{"formula": "Au2AgPd2Sn", "sg": "P-4m2", "case": "on the lattice of Au2AgIn2Sn", "xc": "r2SCAN", "mean distance to the nearest neighbour [Å]": 2.823, "mean distance from the Pd site to its 10 nearest neighbours [Å]": 3.087}
{"formula": "zinc-blende BAs", "xc": "AFQMC", "volume [Å³ per atom]": 13.6, "lab value": "volume = 13.63 Å³/atom (diffraction)"}
{"formula": "Mo2NbCN2", "sg": "Amm2", "xc": "SevenNet-0 (machine-learned potential)", "shear modulus (Hill average) [GPa]": 124.1, "Young's modulus (Hill average) [GPa]": 329.3, "Poisson's ratio (Hill average)": 0.326, "longitudinal speed of sound in a polycrystal [km/s]": 7.558, "transverse speed of sound in a polycrystal [km/s]": 3.837, "elastic Debye temperature [K]": 581.7}
{"formula": "AgTi5", "sg": "Cmmm", "xc": "r2SCAN+rVV10", "density of states within about 0.2 eV of the Fermi level [states/eV per atom]": 1.396}
{"formula": "Ag2Y", "sg": "I4/mmm", "xc": "PET-OMAD-S (machine-learned potential)", "formation energy [eV per atom]": -0.34, "lab value": "formation enthalpy = -79.8 kJ/mol, or -0.2757 eV/atom (high-temperature direct synthesis calorimetry)"}
{"formula": "HgCdCaF6", "sg": "Imm2", "xc": "PBEsol", "volume [Å³ per atom]": 13.5}
{"formula": "WK2O2F4", "sg": "C2/m", "xc": "PET-OMat-S (machine-learned potential)", "volume [Å³ per atom]": 16.5}
{"formula": "MnGeAl", "sg": "P4/nmm", "case": "on the lattice of MnCoAl", "xc": "WC", "density of states within about 0.2 eV of the Fermi level [states/eV per atom]": 0.509}
{"formula": "MgAl2Se4", "sg": "I422", "xc": "PET-OMat-S+D3(BJ) (machine-learned potential)", "formation energy [eV per atom]": -0.81}
{"formula": "IrCr", "sg": "P4/mmm", "xc": "PBEsol", "density of states within about 0.4 eV of the Fermi level [states/eV per atom]": 1.064, "highest zone-centre vibration of the computed cell [cm⁻¹]": 230.9}
{"formula": "ZnBeS2", "sg": "Pmc2_1", "xc": "HSE06", "formation energy [eV per atom]": -1.06}
{"formula": "Al2MoNaF6", "sg": "Fm-3m", "case": "keeping the NaMoTl2F6 lattice", "xc": "HSE06", "lowest optical phonon at the zone centre (negative if imaginary) [cm⁻¹]": -133.3}
{"formula": "ScClBr2", "sg": "C2/m", "xc": "r2SCAN+D3(BJ)", "volume [Å³ per atom]": 29.3}
{"formula": "AlGa3P2As2", "sg": "R3m", "case": "+3% biaxial strain parallel to (11-20)", "xc": "PBEsol", "theoretical smallest direct gap [eV]": 0.558}
{"formula": "LaTeI", "sg": "P4/nmm", "xc": "WC", "theoretical band gap [eV]": 0.36}
{"formula": "WF5", "sg": "C2/c", "case": "+2.4% biaxial strain parallel to (001)", "xc": "optB88-vdW", "volume [Å³ per atom]": 13.2}
{"formula": "InS", "sg": "R3m", "case": "-1.2% biaxial strain parallel to (0001)", "xc": "BEEF-vdW", "volume [Å³ per atom]": 28.7, "lab value": "unstrained InS (Pnnm): volume = 23.29 Å³/atom (diffraction)"}
{"formula": "BaSnO2", "sg": "Pmmn", "xc": "PBEsol", "theoretical smallest direct gap [eV]": 1.396}
{"formula": "Sn2Rh2Ba", "sg": "I4/mmm", "xc": "SevenNet-l3i5 (machine-learned potential)", "remark": "without LO-TO splitting", "highest zone-center phonon [cm⁻¹]": 193}
{"formula": "NiPd2RuGe2", "sg": "P-4m2", "xc": "PBEsol+DMFT", "largest lasting moment of a d shell in the paramagnet [μB]": 0.216, "largest instantaneous moment of a d shell [μB]": 1.458, "mass enhancement of the quasiparticles": 1.287}
{"formula": "Sr2BaAs2", "sg": "P-3m1", "xc": "RPA@r2SCAN", "remark": "doubtful: it includes the strain energy of another functional's geometry", "formation energy [eV per atom]": -1.30}
{"formula": "Li2RbCsTe2", "sg": "P4mm", "xc": "r2SCAN", "electron effective mass [electron masses]": 0.27}
{"formula": "AuPd3", "sg": "I4/mmm", "xc": "optB88-vdW", "lowest optical phonon at the zone centre (negative if imaginary) [cm⁻¹]": 116.8}
{"formula": "SnCu2Cl6", "sg": "R-3", "xc": "r2SCAN+D3(BJ)", "volume [Å³ per atom]": 22.6}
{"formula": "PtTaGe", "sg": "P2_1/m", "xc": "PBEsol", "volume [Å³ per atom]": 15.9}
{"formula": "Pd7Ti", "sg": "Fm-3m", "case": "-1.5% biaxial strain parallel to (001)", "xc": "PBEsol", "volume [Å³ per atom]": 14.4}
{"formula": "KCsGe2F6", "sg": "Pm", "xc": "HSE06", "theoretical smallest direct gap [eV]": 5.010}
{"formula": "BeMg3S4", "sg": "P-43m", "xc": "r2SCAN+D4", "hole mass (harmonic mean over directions) [m_e]": 0.755, "highest zone-centre vibration of the computed cell [cm⁻¹]": 470.4}
{"formula": "Y2C3N6", "sg": "C2/m", "xc": "HISS", "theoretical smallest direct gap [eV]": 4.351, "shear modulus (Hill average) [GPa]": 50.24, "Young's modulus (Hill average) [GPa]": 131.2, "Poisson's ratio (Hill average)": 0.306, "longitudinal speed of sound in a polycrystal [km/s]": 7.101, "transverse speed of sound in a polycrystal [km/s]": 3.753}
{"formula": "VTiTaSi6", "sg": "Fmm2", "xc": "PBEsol", "remark": "without LO-TO splitting", "highest zone-center phonon [cm⁻¹]": 368}
{"formula": "Ti6ZnAl", "sg": "Pm-3", "xc": "HSEsol", "Poisson's ratio (Hill average)": 0.250, "longitudinal speed of sound in a polycrystal [km/s]": 6.723, "transverse speed of sound in a polycrystal [km/s]": 3.881, "elastic Debye temperature [K]": 510.8}
{"formula": "K2MgGeSe4", "sg": "I-42m", "case": "+2.4% biaxial strain in the (110) plane", "xc": "r2SCAN", "volume [Å³ per atom]": 28.0}